DFT results

Within r2SCAN, rhombohedral Mo9H11 (molybdenum hydride) (space group R-3m) is found to have a formation enthalpy of 0.02 eV per atom.
CaAs (space group P-62m) was studied in r2SCAN+rVV10, where its formation enthalpy equals -1.29 eV per atom.
Within r2SCAN+rVV10, SrHgSiS4 (space group I-4) is found to have a formation enthalpy of -1.15 eV per atom.
Within r2SCANh, matlockite-type calcium fluorochloride is found to have a formation enthalpy of -3.55 eV per atom.
tetragonal Na3Mn4Sb4 (sodium manganese antimonide) (space group P4mm) was studied in r2SCAN, where its formation enthalpy equals -0.40 eV per atom.
monoclinic Na2CoFe2O5 (sodium cobalt iron oxide) (space group Pc) was studied in r2SCAN, where its formation enthalpy equals -1.61 eV per atom.
rhombohedral Co3(BO3)2 (cobalt orthoborate) (space group R3c) was studied in r2SCAN+U, where its formation enthalpy equals -1.89 eV per atom.
Within PBE, LaHSe (space group Pnma) is found to have a formation enthalpy of -1.45 eV per atom.
Within r2SCAN, orthorhombic SiO(SO4) (space group I2_12_12_1) is found to have a formation enthalpy of -1.93 eV per atom.
Within r2SCAN, SrRuO3 (space group Pnma) is found to have a formation enthalpy of -2.05 eV per atom.
orthorhombic TiMoBC (space group Cmcm) was studied in PBE, where its formation enthalpy equals -0.70 eV per atom.
Within r2SCANh, cubic barium zirconate (space group Pm-3m) is found to have a formation enthalpy of -3.62 eV per atom. Experimentally, BaZrO3 (Pm-3m) has a formation enthalpy of -1780 kJ/mol, or -3.689 eV/atom (298 K, Barin's thermochemical tables).
hexagonal NaBaAs (sodium barium arsenide) (space group P-62m) was studied in r2SCAN, where its formation enthalpy equals -1.07 eV per atom.
Within r2SCAN+rVV10, orthorhombic Rb2LiAs (rubidium lithium arsenide) (space group Cmcm) is found to have a formation enthalpy of -0.57 eV per atom.
FrVOF3 (space group P4bm) was studied in r2SCAN+rVV10, where its formation enthalpy equals -3.07 eV per atom.
Within PBE, orthorhombic BaGdCuSe3 (barium gadolinium copper selenide) (space group Cmcm) is found to have a formation enthalpy of -1.61 eV per atom.
Within HSE06, monoclinic LiInP2O7 (lithium indium diphosphate) (space group P2_1) is found to have a formation enthalpy of -2.28 eV per atom.
Within r2SCAN+U, tetragonal RbFe2F7 (rubidium iron fluoride) (space group P4/mmm) is found to have a formation enthalpy of -2.70 eV per atom.
hexagonal ordered Rb0.25Li0.75Br (space group P6_3mc) was studied in r2SCAN+rVV10, where its formation enthalpy equals -1.71 eV per atom.
Within r2SCAN, orthorhombic LiAuO2 (lithium gold oxide) (space group Pmmm) is found to have a formation enthalpy of -0.92 eV per atom.
FeInI4Br (space group P1) was studied in r2SCAN+U+rVV10, where its formation enthalpy equals -0.53 eV per atom.
orthorhombic Sr4Mn4O11 (strontium manganese oxide) (space group Cmmm) was studied in r2SCAN+U, where its formation enthalpy equals -2.55 eV per atom.
Within r2SCAN+rVV10, monoclinic CuRe2O8 (copper(II) perrhenate) (space group C2/m) is found to have a formation enthalpy of -1.54 eV per atom.
Within r2SCAN+U, perovskite yttrium manganite is found to have a formation enthalpy of -3.04 eV per atom.
tetragonal LiMn3O4 (lithium manganese oxide) (space group I-42m) was studied in r2SCAN+U, where its formation enthalpy equals -1.95 eV per atom.
trigonal SrAlSiH (space group P-3m1) was studied in r2SCANh, where its formation enthalpy equals -0.52 eV per atom.
Within r2SCAN, orthorhombic TmPdGe2 (thulium palladium germanide) (space group Immm) is found to have a formation enthalpy of -0.76 eV per atom.
orthorhombic KCu2I3 (potassium copper iodide) (space group Cmcm) was studied in r2SCAN+rVV10, where its formation enthalpy equals -0.67 eV per atom.
Within r2SCANh, orthorhombic BaAl4S7 (barium aluminum sulfide) (space group Fmm2) is found to have a formation enthalpy of -1.55 eV per atom.
Within r2SCAN+U, monoclinic Ba3Co3O8 (barium cobalt oxide) (space group P2_1/m) is found to have a formation enthalpy of -2.00 eV per atom.
Co5S6 (space group R-3) was studied in r2SCAN, where its formation enthalpy equals -0.44 eV per atom.
rhombohedral Mn5O8 (manganese oxide) (space group R-3m) was studied in r2SCAN+U, where its formation enthalpy equals -1.86 eV per atom.